PbGe3 (R-3m) by DFT-HSE06 => calculated band-gap energy 0.0 eV
Al2GaIn2Sb5 (R3m), at 0.5 GPa by DFT-HSE06 => calculated band-gap energy 0.6 eV
NbHfCN (R3m) by DFT (LDA) => calculated band-gap energy 0.0 eV
GaNiMgSr (R3m) by DFT-HSE06 => calculated band-gap energy 0.0 eV
ScNaSSe (P3m1) by DFT-HSE06 => calculated band-gap energy 2.8 eV
InB3N3P (R3m) by GW (G0W0 from HSE06) => calculated band-gap energy 1.4 eV
Lu2CN2O2 (P63/mmc), on the lattice of Y2CN2O2 by DFT-PBEsol => calculated band-gap energy 3.7 eV
ScLi3As2 (P-3m1), on the lattice of Li3GdAs2 by DFT-HSE06 => calculated band-gap energy 0.5 eV
strontium tungstate (SrWO4) (P2/c) by DFT-PBEsol => calculated band-gap energy 3.2 eV
gamma-triphosphorus pentanitride, at 4 GPa by DFT-PBEsol => calculated band-gap energy 2.6 eV; vs experimental value: P3N5 (amorphous): optical gap = 5.1 eV (film, approximate value)
lithium orthotantalate (Li3TaO4) (C2/m) by DFT-r2SCAN => calculated band-gap energy 3.2 eV; vs experimental value: Li3TaO4 (alloy, Fm-3m): band gap = 4.65 eV
copper(I) cyanide (CuCN) (P6mm) by r2SCAN+D3(BJ) (remark: doubtful) => calculated band-gap energy 1.1 eV
W3MoC4 (Cm) by DFT-HSE06 => calculated band-gap energy 0.0 eV
NaAg4I5 (I4/mmm) by EV93 => calculated band-gap energy 1.4 eV
ZnAsS3 (C2/m) by TASK => calculated band-gap energy 2.3 eV
Mg2STe (R3m) by HISS+SOC => calculated band-gap energy 2.4 eV
Ga3IrSr (I4mm) by DFT-HSE06 => calculated band-gap energy 0.0 eV
iridium monoboride (IrB) (Immm) by DFT-HSE06 => calculated band-gap energy 0.0 eV
InAuHf (F-43m) by DFT-HSE06 => calculated band-gap energy 0.6 eV
SnHf2Se6 (P-3m1) by HSE06+D3 => calculated band-gap energy 1.2 eV
SnMgTe2 (R-3m) by r2SCAN+rVV10 => calculated band-gap energy 0.0 eV
AlGa5As4N2 (P3m1) by DFT-r2SCAN => calculated band-gap energy 0.0 eV
CdAg2GeSe2Te2 (Fmm2) by DFT-HSE06 => calculated band-gap energy 0.4 eV
GaZn2SrSi (I4mm), +1.6% uniaxial strain along [100] by r2SCAN+D4 => calculated band-gap energy 0.0 eV